First-principles data

formula; symmetry; system; method; computed minimum direct band gap [eV]; experiment
cadmium monosulfide (CdS); P42/mnm; (1 0 1) surface, 10.7 Å thick film; HSE06; 2.603; bulk CdS (P63mc): band gap 2.58 eV (at 1.3 K)